DFT results

When Heusler Ni₂TiSn is calculated with r2SCAN, the shear modulus of elasticity is 46 GPa and the modulus of elasticity is 127 GPa.
When Ti₂Ag (I4/mmm) is calculated with PBEsol, the K_0 is 125 GPa.
We ran RPBE on L21 Co₂FeGa(1 1 0) and found that its RPBE-calculated hydrogen adsorption energy ΔE_H* is -0.63 eV, its CH₃ adsorption energy (RPBE) is 0.57 eV and its difference in adsorption energy (H minus CH₃) calculated with the RPBE functional is -1.20 eV.
We ran r2SCAN on Ce₂Te₃(1 0 1) (Pnma) and found that its surface formation energy is 0.49 J m⁻².
We ran r²SCANh on Y₂₇AsN₂₆ (Fm3̄m) and found that its calculated band-gap energy is 0.91 eV.
When Cu₂Cd₃P₁₀(0001) (R3m) is calculated with r²SCAN+rVV10 (remark: may be polar), the surface formation energy is 0.83 J m⁻².
We ran r²SCAN+rVV10 on AlB2-type BaGa₂ (P6/mmm) and found that its average volume per atom is 28.4 Å3/atom.
When MgVO₃ (Pnma) is calculated with r²SCAN+U, the shear modulus of elasticity is 115 GPa and the modulus of elasticity is 290 GPa.
We ran PBEsol on Y₂GaSn(1 0 1̄) (P2₁/m) and found that its surface formation energy is 0.92 J m⁻².
When Ca₂Ga₃Si (Pmm2) is calculated with r²SCAN+rVV10, the degree of elongation of the equilibrium particle shape is 1.02, the flatness of the minimum-surface-energy crystal shape is 1.07, the ⟨γ⟩_Wulff is 1.07 J m⁻², the formation energy at a particle size of 5 nm is -0.394 eV/atom and the Wulff shape sphericity Ψ is 0.94.
We ran rev-vdW-DF2 on BaSnF4 (P4/nmm) and found that its net magnetization is 0.00 Bohr magnetons per atom.
When Hg₃TeSe₂(1 3 0) (Imm2) is calculated with r2SCAN, the surface formation energy is 0.13 J m⁻².
When Hf3Zr9O4 (R32) is calculated with r2SCAN, the E_surf for the lowest-energy termination of the most easily formed face is 1.64 J m⁻² and the WF of the most easily formed facet in its most stable termination is 3.74 eV.
Experiment gives Zn2V2O7 (C2/c) a bulk modulus of 58 GPa (powder, synchrotron XRD under pressure). We ran r2SCAN on Zn₂V₂O₇ (P1̄) and found that its K_0 is 109 GPa.
When Y₄Al₂O₉ (P2₁/c) is calculated with r²SCAN+rVV10, the degree of elongation of the equilibrium particle shape is 1.16, the flatness of the minimum-surface-energy crystal shape is 1.11, the surface area fraction of the dominant form on the equilibrium crystal shape is 57 %, the ⟨γ⟩_Wulff is 1.37 J m⁻², the formation energy at a particle size of 5 nm is -3.583 eV/atom and the Wulff shape sphericity Ψ is 0.867.
When the (20-1) surface of Zr2RhGe2 (C2/m) is calculated with the study of adsorption in HSE06+D4 (starting from r²SCAN's structures), the energy of adsorption of oxygen from D4-corrected HSE06 is -1.45 eV.
We ran HSE06 on LuBi₂O₄I (P4/mmm) and found that its calculated band-gap energy is 2.22 eV.
We ran r²SCAN+U on NaV3O8 (P21/m) and found that its shear modulus of elasticity is 36 GPa and its modulus of elasticity is 89 GPa.
When interstitial Cd in Ca2GeO4 (Pnma) is calculated with r²SCAN, against HSE06's band edges, the donor CTL below the CB minimum is 1.72 eV and the depth of the defect's deepest level from the nearer band edge is 1.78 eV.
We ran r2SCAN on CaBe2Ge2-type CeNi₂As₂(1 1 1) and found that its surface formation energy is 1.14 J m⁻².
When MgZn₃O₄(1 1 1̄) (Cm) is calculated with r²SCAN+rVV10 (remark: from the mean of two faces 0.8 eV apart), the depth of the conduction band minimum below the vacuum level in semilocal DFT is 4.21 eV and the ionisation energy I at the semilocal level is 5.98 eV.
When Lu₂Se₂S (R3̄m) is calculated with HSE06, the calculated band-gap energy is 2.24 eV.
We ran HSE06 on AgZn₂O(BO₃) (P2₁/c) and found that its E_form is -1.55 eV/atom.
We ran r2SCAN on CdSiP₂(1 1 0) (I4̄2d) and found that its surface formation energy is 0.81 J m⁻².